Computed values

r²SCAN+rVV10 gives HgZnAsO4 in P-1 a volume per atom of 14.0 Å^3/atom.

HSE06 hybrid DFT predicts that Ca2HgP2 in Pmmn has a volume per atom of 23.7 Å^3/atom.

r2SCAN meta-GGA predicts that CsSi₂P₃ in P-4m2 has a volume per atom of 23.2 Å^3/atom.

In experiments on UO3 (Pm-3m), the volume is 17.82 Å³/atom (diffraction). r²SCAN+D4 predicts that delta-UO₃ has a volume per atom of 17.7 Å^3/atom.

r2SCAN meta-GGA predicts that potassium titanium oxide (K₂TiO₃) in Cmcm has a volume per atom of 15.8 Å^3/atom.

r2SCAN meta-GGA gives Mg₂BeSi₃N₆ in P2₁ a volume per atom of 9.8 Å^3/atom.

r²SCAN+rVV10 predicts that thorium aluminum boride (ThAlB) in P6₃/mmc has a volume per atom of 18.2 Å^3/atom.

Measurements on CsGeI3 (R3m) find a volume of 42.79 Å³/atom (293 K, diffraction). r²SCAN+rVV10 gives CsGeI3 in R3m a volume per atom of 42.0 Å^3/atom.

r2SCAN meta-GGA gives NaMoNF4 in Cc a volume per atom of 15.4 Å^3/atom.

When TaIr (Pmma) is measured, the volume is 15.47 Å³/atom (diffraction). r2SCAN meta-GGA gives L10 TaIr a volume per atom of 15.8 Å^3/atom.

r²SCAN+rVV10 gives mercury tin sulfide (Hg₂Sn₃S₈) in R-3m a volume per atom of 23.3 Å^3/atom.

r²SCAN+rVV10 predicts that Zn₃PI₃ in Pm has a volume per atom of 29.2 Å^3/atom.

optB86b-vdW gives As₂PTe₃I₃ in P31m a volume per atom of 31.0 Å^3/atom.

r²SCAN+rVV10 gives lithium manganese zirconium iodide (Li₂MnZr₂I₁₂) in P312 a volume per atom of 34.3 Å^3/atom.

r²SCAN+rVV10 gives barium silicide (Ba₃Si₄) in Immm a volume per atom of 28.1 Å^3/atom.

r²SCAN+D4 gives AcSbTe4 in P4mm a volume per atom of 33.1 Å^3/atom.

r²SCAN+rVV10 gives Cs₃HgH₄F in I4/mcm a volume per atom of 22.7 Å^3/atom.

r2SCAN meta-GGA predicts that intermetallic Mg₅Pd in P4/mmm has a volume per atom of 20.2 Å^3/atom.

r²SCAN+rVV10 gives thallium barium bismuth sulfide (TlBa₂BiS₄) in Cm a volume per atom of 30.3 Å^3/atom.

r²SCAN+D4 gives Nb₄Te₂O₁₃(TeO₃) in P2₁ a volume per atom of 13.8 Å^3/atom.

r2SCAN meta-GGA gives lanthanum scandium sulfide (LaScS₂) in R-3m a volume per atom of 21.4 Å^3/atom.

Experiment gives CaAl2 (Fd-3m) a volume of 21.49 Å³/atom (diffraction). r2SCAN meta-GGA gives CaAl2 in Imma a volume per atom of 22.6 Å^3/atom.

r2SCAN meta-GGA predicts that Y₄PSe₃ in I4/mmm has a volume per atom of 23.6 Å^3/atom.

r²SCAN+rVV10 predicts that gold chloride (AuCl) in I4₁/amd has a volume per atom of 24.3 Å^3/atom.

r2SCAN meta-GGA gives Li2IrSi3 in P63/mmc a volume per atom of 14.1 Å^3/atom.

r2SCAN meta-GGA predicts that cesium niobium rhenium oxide (Cs₂Nb₃ReO₁₂) in Cm (spin-unpolarized) has a volume per atom of 15.9 Å^3/atom.

r²SCAN+rVV10 gives mercury chromium oxide (HgCrO₄) in I4₁/amd a volume per atom of 13.3 Å^3/atom.

r2SCAN meta-GGA gives GaGeSiP in R3m a volume per atom of 20.8 Å^3/atom.

r2SCAN meta-GGA gives tantalum iridium boride (TaIr₂B₂) in Cc a volume per atom of 11.5 Å^3/atom.

r²SCAN+rVV10 predicts that HgI4 in C222 has a volume per atom of 43.9 Å^3/atom.

In experiments on ScNi2Ga (Fm-3m), the volume is 13.67 Å³/atom (diffraction). r2SCAN meta-GGA gives Heusler ScNi₂Ga a volume per atom of 13.4 Å^3/atom.

r²SCAN+rVV10 gives cesium lithium yttrium bromide (Cs₂LiYBr₆) in Fm-3m a volume per atom of 32.9 Å^3/atom.